DFT results

Task: estimate the vdW-DF3-opt2 result for lithium amide (space group P$\bar{4}$2$_{1}$m).
Answer: ΔE$_{f}$ -0.54 eV per atom
In the lab, LiNH2 (I-4) shows a formation enthalpy of -179.5 kJ/mol (powder, 298.15 K, National Bureau of Standards selected thermochemical value).

Q: What does r2SCAN+rVV10 give for Rb$_{2}$HgF$_{4}$ (space group Cmce)?
A: The ΔE$_{f}$ is -2.41 eV per atom.

Q: What does DFT (r2SCAN) give for Hf3PdSb7 (space group P21/m)?
A: The ΔE$_{f}$ is -0.46 eV per atom.

Q: What does r2SCAN+rVV10 give for SrCuSb (space group P6$_{3}$/mmc) (no spin)?
A: The ΔE$_{f}$ is -0.83 eV per atom.

Q: What does DFT (r2SCAN) give for Si$_{2}$O (space group R$\bar{3}$m)?
A: The ΔE$_{f}$ is -1.11 eV per atom.

Task: estimate the r2SCAN+U result for Mn$_{4}$Sb$_{2}$O$_{9}$ (space group Pbcn).
Answer: ΔE$_{f}$ -1.86 eV per atom

Task: estimate the r2SCAN+rVV10 result for K$_{4}$PbF$_{6}$ (space group R$\bar{3}$c).
Answer: ΔE$_{f}$ -2.80 eV per atom

Task: estimate the r2SCAN+rVV10 result for Ra2As (space group P-3m1).
Answer: ΔE$_{f}$ -0.93 eV per atom

Task: estimate the DFT (r2SCAN) result for potassium disilicate (space group P2$_{1}$/c).
Answer: ΔE$_{f}$ -2.74 eV per atom
Measurements on K2Si2O5 (phase not stated) find a formation enthalpy of -593.5 kcal/mol (298 K, crystalline, from the elements).

Q: What does DFT (r2SCAN) give for ThTcCoSi2 (space group I-4m2)?
A: The ΔE$_{f}$ is -0.71 eV per atom.

Task: estimate the HSEsol result for BeAl$_{2}$SnN$_{4}$ (space group Pmn2$_{1}$).
Answer: ΔE$_{f}$ -1.02 eV per atom

Q: What does DFT (r2SCAN) give for PrIrSi (space group I41md)?
A: The ΔE$_{f}$ is -1.00 eV per atom.

Task: estimate the DFT (PBEsol) result for Nb$_{5}$Ga$_{2}$C$_{4}$ (space group P6$_{3}$/mmc).
Answer: ΔE$_{f}$ -0.57 eV per atom

Q: What does r2SCAN+rVV10 give for K$_{2}$SnTe$_{5}$ (space group I4/mcm)?
A: The ΔE$_{f}$ is -0.65 eV per atom.

Q: What does DFT (r2SCAN) give for SrIr$_{2}$As$_{2}$ (space group I4/mmm)?
A: The ΔE$_{f}$ is -0.70 eV per atom.

Q: What does DFT (r2SCAN) give for La$_{6}$NpTa$_{17}$O$_{54}$ (space group P$\bar{1}$)?
A: The ΔE$_{f}$ is -3.32 eV per atom.

Task: estimate the r2SCAN+rVV10 result for Na$_{2}$Hf(BO$_{3}$)$_{2}$ (space group R$\bar{3}$).
Answer: ΔE$_{f}$ -2.86 eV per atom

Task: estimate the r2SCANh result for Li$_{2}$ZnSi$_{2}$Te$_{2}$Se$_{4}$ (space group Fdd2).
Answer: ΔE$_{f}$ -0.76 eV per atom

Task: estimate the DFT (r2SCAN) result for BaCaZn (space group P$\bar{3}$m1).
Answer: ΔE$_{f}$ -0.14 eV per atom

Q: What does r2SCAN+rVV10 give for Ga$_{3}$Sb$_{17}$ (space group Cm)?
A: The ΔE$_{f}$ is -0.03 eV per atom.

Task: estimate the DFT (r2SCAN) result for ZnBeGe$_{2}$N$_{4}$ (space group Pc).
Answer: ΔE$_{f}$ -0.53 eV per atom

Q: What does DFT (r2SCAN) give for TaO(AsO$_{4}$) (space group Pca2$_{1}$)?
A: The ΔE$_{f}$ is -2.23 eV per atom.

Q: What does r2SCAN+rVV10 give for Ba3In2Sn2Cl2 (space group P63/mmc)?
A: The ΔE$_{f}$ is -1.46 eV per atom.

Q: What does DFT (r2SCAN) give for HfMo$_{2}$In$_{2}$C$_{2}$ (space group P6$_{3}$/mmc)?
A: The ΔE$_{f}$ is -0.36 eV per atom.